geikielite (magnesium metatitanate) | HSE06 | calculated band gap: 5.2 eV; vs experiment: band gap 3.7 eV (geikielite)
tetragonal TaMo8 in I4/mmm | LAK | density of states within about 0.2 eV of the Fermi level: 0.461 states/eV per atom
rhombohedral ordered Sn0.375Ge0.375Si0.25 in R3m | HSE06 | calculated band gap: 0.0 eV
MnCo2Sn in Fm-3m, -3% uniaxial strain along [110] | r²SCAN | magnetic moment: 1.3 μB per atom; vs experiment: unstrained MnCo2Sn (Fm-3m): saturation moment per atom 1.235 μB (powder, 5 K, SQUID)